BiSrLi [Pnma] | DFT-r2SCAN | cell volume per atom 29.0 Å³/atom
NbTaSrO<sub>4</sub> [Pmc2<sub>1</sub>] | DFT-r2SCAN | cell volume per atom 13.4 Å³/atom
Sn<sub>3</sub>Mn<sub>8</sub>Ca<sub>4</sub>Na<sub>4</sub>Sb<sub>5</sub> [P4mm] | DFT-r2SCAN | cell volume per atom 24.7 Å³/atom
Al<sub>4</sub>CaO<sub>7</sub> [C2/c] | DFT-r2SCAN | cell volume per atom 12.4 Å³/atom [experimental value: volume 12.43 Å³/atom (diffraction)]